Computed values

| Formula | Space group | Case | Method | Remark | Result | experiment |
|---|---|---|---|---|---|---|
| Al1 C2 Hf2 Ta1 | P6_3/mmc | - | r2SCAN meta-GGA | - | K0 181 GPa | - |
| Ni1 Te8 Zr4 | P-3m1 | - | r2SCAN meta-GGA | - | max. atomic moment 0.70 Bohr magnetons; Js 0.00 T; unsigned degree of spin polarisation at EF 0.00 %; energy of the lowest non-ferromagnetic order relative to the ferromagnetic state -14 meV per magnetic atom | - |
| Pt6Cu2Be | P-31m | - | r2SCAN meta-GGA | - | K0 234 GPa | - |
| Al2SbO5F | Pnma | - | r2SCAN meta-GGA | - | density 5.14 g/cm³; energy relative to competing phases 56 meV atom⁻¹; cohesive energy Ec 5.43 eV/atom | - |
| Ca2 O24 Pd1 S6 Sn1 | R3 | - | r²SCANh | - | calculated band-gap energy 2.57 eV | - |
| orthorhombic osmium diboride | Pmmn | - | r²SCAN+rVV10 | - | K0 329 GPa | bulk modulus 343 GPa (equation of state) |
| Be1 Se7 Te1 Zn7 | P3m1 | - | r2SCAN meta-GGA | - | tensile modulus 79 GPa | - |
| Bi1 Pd1 Te1 | P6_3/mmc | - | r²SCAN+rVV10 | - | formation energy -0.01 eV/atom | - |
| niobium pentoxide (Nb2O5) | Pmmn | - | rev-vdW-DF2 | - | magnetic moment 0.00 Bohr magnetons per atom | - |
| V15CuC16 | Im-3m | no spin | r2SCAN meta-GGA | - | calculated band-gap energy 0.00 eV | - |
| Ir1 Pt3 V2 W2 (001) surface | I-4m2 | - | r2SCAN meta-GGA | - | work function φ 4.48 eV | - |
| Ca5 N3 | C2/m | - | r²SCAN+rVV10 | - | K0 50 GPa | - |
| Nb2 S4 Se1 Sn1 | P2_1/c | - | r²SCAN+rVV10 | - | magnetic moment 0.00 Bohr magnetons per atom | - |
| Mo6 Se7 | P1 | - | r2SCAN meta-GGA | - | K0 32 GPa | - |
| Cu2BeSiTe4 | I-42m | - | a fit to the RPA's screening (on r²SCAN's bands) | - | reciprocal screening length 1.20 Å⁻¹ | - |
| Mg2 S1 Te1 (210) surface | Pna2_1 | - | r²SCAN+rVV10 | - | surface energy γ 0.55 J m-2 | - |
| La2 O4 | P-1 | - | r2SCAN meta-GGA | - | V/N 18.2 Å³/atom | - |
| C1 Hf2 | Fd-3m | - | r2SCAN meta-GGA | - | magnetic moment 0.00 Bohr magnetons per atom | - |
| Ag1 O2 Pd1 | Pmmm | - | r2SCAN meta-GGA | - | magnetic moment 0.00 Bohr magnetons per atom | - |
| B3As2P | Cmc21 | - | HSE06+D3 | - | formation energy -0.26 eV/atom | - |
| Ga2 Ni6 Rh1 Zn3 (201) surface | P1 | NSP calculation | r2SCAN meta-GGA | - | surface energy γ 1.68 J m-2 | - |
| Hf2 Re5 W1 Y1 (201) surface | C222_1 | - | r2SCAN meta-GGA | - | surface energy γ 2.87 J m-2 | - |
| Al1 As4 Si3 | P4_332 | - | HSE06 hybrid DFT | - | calculated band-gap energy 1.84 eV | - |
| calcium ferrite-type strontium indate (410) surface | - | - | r2SCAN meta-GGA | - | surface energy γ 1.26 J m-2 | - |
| zinc germanium nitride (ZnGeN2) | P3m1 | - | HSE06 hybrid DFT | - | calculated band-gap energy 2.66 eV | ZnGeN2 (orthorhombic, Pna21): band gap 3.3 eV |
| Ir1 K1 O6 Pt1 Sr1 | P2_1/m | - | r2SCAN meta-GGA | - | K0 51 GPa | - |
| S1 Se2 (11-1) surface | C2 | - | r²SCAN+rVV10 | may be polar | surface energy γ 0.58 J m-2 | - |
| Ca5Bi2O2 | Imma | - | HSE06 hybrid DFT | - | calculated band-gap energy 1.63 eV | - |
| ScHf2Ge3 | Pnma | - | r2SCAN meta-GGA | - | V/N 18.4 Å³/atom | - |
| Hf1 N1 Sc1 | P3m1 | - | r2SCAN meta-GGA | - | formation energy -1.36 eV/atom | - |
| Al2 Li1 Rh1 (01-18) surface | R-3m | - | r2SCAN meta-GGA | - | work function φ 4.04 eV | - |
| Ge2 Rh2 Yb1 | P4/nmm | - | DFT (PBEsol) | - | density 10.08 g/cm³; energy relative to competing phases 64 meV atom⁻¹; N(EF) 0.75 per eV per atom | - |